Calculated properties

Z phase (CrNTa), -0.5% biaxial strain in the (100) plane
functional: DFT (PBEsol)
density of states within about 0.2 eV of the Fermi energy: 0.344 states/eV per atom
ΔE vs. the undeformed cell: 0.930 meV per atom
⟨σ_∥⟩ (tension positive): -2.864 GPa

F6LiTlZr in P312, on the lattice of LiTlTiF6
functional: DFT (LDA)
calculated direct band gap: 5.084 eV

CuN2P in I-42d, -0.8% biaxial strain in the (110) plane
functional: DFT (r2SCAN)
cell parameter a: 4.457 Å
unit-cell edge length c: 7.631 Å
mass density: 5.369 g cm⁻³
average nearest-neighbor distance: 1.751 Å
shortest P–neighbor distance in the first coordination shell: 1.643 Å
distance from P to its farthest first-shell neighbor: 1.645 Å
experimental value: unstrained CuN2P (I-42d): a = 4.503, c = 7.616 Å (powder X-ray diffraction)

Al3AsGaN3 in P3m1, -0.8% biaxial strain in the (0001) plane
functional: DFT (r2SCAN)
remark: doubtful: the k-mesh, or the interpolation on it, may be too coarse; without LO-TO splitting
highest Γ-point phonon frequency: 725 cm-1

AlPtSi in F-43m, on the lattice of PtGaSi
functional: r2SCAN+rVV10
density of states within about 0.2 eV of the Fermi energy: 0.311 states/eV per atom
average electron speed at the Fermi level: 9.775 10⁵ m/s
direction-averaged Drude plasma frequency: 7.200 eV
direction-averaged ρλ: 10.31 10⁻¹⁶ Ω m²

BIn4Sb5 in Imm2
functional: DFT (r2SCAN)
cell parameter a: 4.426 Å
b lattice parameter: 22.32 Å
unit-cell edge length c: 6.325 Å
mass density: 5.736 g cm⁻³
average nearest-neighbor distance: 2.621 Å
shortest In–neighbor distance in the first coordination shell: 2.793 Å

Al4Mg4MnRu3 in Immm
functional: DFT (PBEsol)
V/N: 18.2 Å^3/atom

CSi in Pmm2
functional: DFT (r2SCAN)
mass density: 3.066 g cm⁻³
average nearest-neighbor distance: 1.807 Å
cell parameter a: 3.092 Å
b lattice parameter: 6.261 Å
unit-cell edge length c: 4.486 Å
mean distance between the carbon site and the 4 closest atoms: 1.856 Å
experimental value: CSi (6H, P63mc): density 3.211 g/cm³ (theoretical full density)